Simulation summary

crystal, symmetry, system, observed, method, remark, highest phonon wavenumber at q = 0 (without LO–TO splitting) [1/cm]
ZnHgSeTe, R3m, on the lattice of CdHgSeTe, -, MACE-MPA-0 (machine-learned potential), without LO-TO splitting, 138
In4Se3S, "P3m1, No. 156", -, -, r²SCAN+D3(BJ), without LO-TO splitting, 267
Al3P2As, "P3m1, No. 156", "(10-10) biaxial strain, ε = +2.25%", -, PBEsol, without LO-TO splitting, 415
AlIn2P3, "P3m1, No. 156", in the In2AlAs3 lattice, -, r2SCAN, without LO-TO splitting, 385
half-Heusler ZrNiSn, F-43m, -, -, revPBE, without LO-TO splitting, 218
Zr2S3Se, P3m1, -, -, PBE+D3(BJ), without LO-TO splitting, 337
NbTaC2, "P-6m2, No. 187", -, -, PBEsol, without LO-TO splitting, 695
GeSi3, "P3m1, No. 156", -, "Si0.75Ge0.25 (diamond-type random alloy, Fd-3m): highest zone-centre phonon = 502 cm⁻¹ (film, 300 K, Raman scattering)", PBE, without LO-TO splitting, 481
Ga, Cmce, -, highest zone-centre phonon = 246 cm⁻¹ (Raman scattering), PET-OMat-S (machine-learned potential), without LO-TO splitting, 222
PtAs2, "Pa-3, No. 205", -, -, PBE, without LO-TO splitting, 271
diamond cubic Si, "Fd-3m, No. 227", -, highest zone-centre phonon = 520 cm⁻¹ (Raman scattering), PBE, without LO-TO splitting, 502
rock-salt AgF, Fm-3m, -, zone-centre TO phonon = 176 cm⁻¹ (low temperature), PBE+D3, without LO-TO splitting, 164
antiperovskite InTi3N, -, -, -, SevenNet-0+D3(BJ) (machine-learned potential), without LO-TO splitting, 338
GaIn2As3, "Imm2, No. 44", -, -, r2SCAN, without LO-TO splitting, 250
CdCl2, "P-3m1, No. 164", -, -, PBE+D3(BJ), without LO-TO splitting, 225
AlCuTe2, "P3m1, No. 156", at 6 GPa, -, MACE-MPA-0 (machine-learned potential), without LO-TO splitting, 374